First-principles data

formula & space group & case & method & result & measured \\
\hline
tetragonal Be6Cu7 & I4/mmm & - & r2SCAN & cell volume per atom 9.7 Å³/atom & - \\
Hg2SbOF6 & Fd-3m & - & r2SCAN+rVV10, from the Fermi surface & direction-averaged plasma frequency 0.85 eV & - \\
trigonal AlAuBe2O4 & P-3m1 & - & r2SCAN & calculated minimum direct energy gap 2.07 eV & - \\
SrLa4O6 & C2/m & - & r2SCAN & enthalpy of formation -3.15 eV per atom & - \\
orthorhombic IrBa2B & Cmcm & (0 1 0)-oriented surface & r2SCAN+rVV10 & work function Φ 2.40 eV & - \\
monoclinic AlGaHgSiAs4 & Pc & - & HSE06 & calculated minimum direct energy gap 1.54 eV; bandgap calculated with spin–orbit coupling (SOC) 1.44 eV & - \\
HgMoAsPSe2 & P3m1 & - & an optimally tuned hybrid (PBE-based, with a spin-orbit correction) & calculated energy difference ΔE_g between the smallest direct and fundamental band gaps using the optimally tuned (OT) hybrid 0.00 eV & - \\
KCu4Se3 & P4/mmm & - & r2SCAN & elastic shear modulus 16 GPa; modulus of elasticity 44 GPa & shear modulus 13 GPa (polycrystal, from ultrasonic sound velocities) \\
Mn3Al & I4/mmm & - & r2SCAN & site magnetic moment (max.) 3.61 μB; magnetic polarization J 0.44 T; abs((N_↑ − N_↓)/(N_↑ + N_↓)) at E_F 79 %; energy change from FM to the most stable non-FM ordering -146 meV per magnetic atom & - \\
pyrochlore yttrium dititanate & Fd-3m & - & DD-r2SCANH with spin-orbit coupling & DD-r²SCANH E_g(min. direct) − E_g(fundamental) 0.00 eV & - \\
ZrNF & P21/m & - & r2SCAN & enthalpy of formation -2.83 eV per atom & - \\
orthorhombic VTa3B8 & Fmmm & - & r2SCAN & cell volume per atom 8.9 Å³/atom & - \\
Zr3Pt3Sb4 & I-43d & - & r2SCAN's bands fitted to HSE06's (with spin-orbit coupling) & SOC-included HSE06 gap of the input bands 1.03 eV & - \\
orthorhombic WCdCu2O6 & Pbca & - & r2SCAN+U & site magnetic moment (max.) 0.68 μB; magnetic polarization J 0.00 T; energy change from FM to the most stable non-FM ordering -3 meV per magnetic atom & - \\
trigonal Ir3HfTe2 & P-3m1 & - & r2SCAN+D4 & calculated band gap 0.00 eV & - \\
orthorhombic AlY3Te4Se2 & Cmc2_1 & temperature: 900, bands: hse06, carriers: holes, doping: 19 & AMSET without the carriers' screening of phonons (r2SCAN's bands fitted to HSE06's, with spin-orbit coupling) & hole mobility at 900 K (AMSET) 14 cm² V⁻¹ s⁻¹; AMSET hole mobility along the second-best axis at 900 K 7 cm² V⁻¹ s⁻¹; polar optical phonon (POP) fraction of intrinsic hole scattering at 900 K 91 %; Fröhlich scattering rate for holes in the pristine material at 900 K 232.7 per ps; μ_p from AMSET at 900 K and 10¹⁹ holes/cm³ 13 cm² V⁻¹ s⁻¹; AMSET-predicted p-type electrical conductivity at a carrier density of 10¹⁹ cm⁻³ and T = 900 K 20 S/cm & - \\